Task: estimate the PET-OMat-S (machine-learned potential) result for the palladium germanide Pd3Ge (Fm-3m, no. 225).
Answer: volume 15 Å³ per atom

Task: estimate the PBEsol result for the lead zirconium titanium oxide Pb3ZrTi2O9 (Pm, no. 6).
Answer: volume 13 Å³ per atom

Task: estimate the MACE-MPA-0+D3(BJ) (machine-learned potential) result for the potassium manganese sulfide K2MnS2 (Ibam, no. 72) (uniaxial strain ∥ [100]: -0.75%).
Answer: volume 27 Å³ per atom
In the lab, unstrained K2MnS2 (Ibam) shows a volume of 27.06 Å³/atom (diffraction).

Task: estimate the r2SCAN result for Ga2TeS (P4/mmm) (at 2 GPa).
Answer: volume 21 Å³ per atom

Q: What does r2SCAN give for the sodium actinium lead sulfide NaAcPb2S4 (Fmmm, no. 69)?
A: The volume is 27 Å³ per atom.

Task: estimate the PBEsol result for Zr2CoZn (P4/mmm) (remark: not the ground state; doubtful).
Answer: volume 17 Å³ per atom

Task: estimate the PET-OMat-S (machine-learned potential) result for PdTe (Fm-3m) (+0.5% biaxial strain in the (001) plane).
Answer: volume 22 Å³ per atom
In the lab, unstrained PdTe (P63/mmc) shows a volume of 21.17 Å³/atom (diffraction).

Q: What does CHGNet 0.3.0 (machine-learned potential) give for BaSiO3 (R-3m, no. 166) ((0001) in-plane biaxial strain of +0.75%)?
A: The volume is 12 Å³ per atom.

Task: estimate the PET-MAD-S 1.6 (machine-learned potential) result for ordered ZnS0.25Se0.25Te0.5 (I-42m, no. 121).
Answer: volume 25 Å³ per atom

Task: estimate the PBEsol result for SrIrO3 (Imma).
Answer: volume 12 Å³ per atom

Q: What does r2SCAN+rVV10 give for the zirconium molybdenum tin selenide ZrMo2SnSe8 (P2/m, no. 10) (at p = 2 GPa)?
A: The volume is 22 Å³ per atom.

Task: estimate the PBEsol result for CV2 (P-3m1, no. 164) ((11-20) in-plane biaxial strain of +2%).
Answer: volume 11 Å³ per atom
Experiment gives unstrained CV2 (Pbcn) a volume of 10.99 Å³/atom (diffraction).

Q: What does PBEsol give for YInTeSe (R3m)?
A: The volume is 30 Å³ per atom.

Task: estimate the PBEsol result for Tl2MnF5 (P4/mmm).
Answer: volume 18 Å³ per atom

Task: estimate the LDA result for CrS (P63/mmc) (+1.2% biaxial strain in the (0001) plane).
Answer: volume 12 Å³ per atom
Measurements on unstrained CrS (P63/mmc) find a volume of 14.81 Å³/atom (diffraction).

Q: What does MACE-MPA-0 (machine-learned potential) give for the titanium vanadium carbide Ti3V3C4 (P3m1, no. 156)?
A: The volume is 12 Å³ per atom.

Q: What does PET-OMat-S (machine-learned potential) give for L10 CoPt (P4/mmm, no. 123) (uniaxial strain ∥ [001]: +0.5%)?
A: The volume is 13 Å³ per atom.
As measured, unstrained CoPt (P4/mmm) has a volume of 13.34 Å³/atom (diffraction).

Q: What does PBEsol give for ordered In0.75Ga0.25P0.75Sb0.25 (Amm2, no. 38)?
A: The volume is 26 Å³ per atom.

Q: What does PBEsol give for Hg4Cu3 intermetallic (I4/mmm, no. 139)?
A: The volume is 17 Å³ per atom.

Q: What does PET-MAD-S 1.6 (machine-learned potential) give for Ca4ZnTe4S (Immm, no. 71)?
A: The volume is 29 Å³ per atom.

Task: estimate the HSE06 result for Au4In3Sn3Sb2 (R3m) (+0.5% biaxial strain in the (0001) plane).
Answer: volume 25 Å³ per atom

Q: What does r2SCAN give for NbWPtCu (Pmm2) (at 8 GPa)?
A: The volume is 15 Å³ per atom.

Task: estimate the PBEsol result for Y2AuMg intermetallic (Fm-3m, no. 225).
Answer: volume 24 Å³ per atom

Q: What does optB88-vdW give for Ni4BGe (P4/mmm, no. 123)?
A: The volume is 12 Å³ per atom.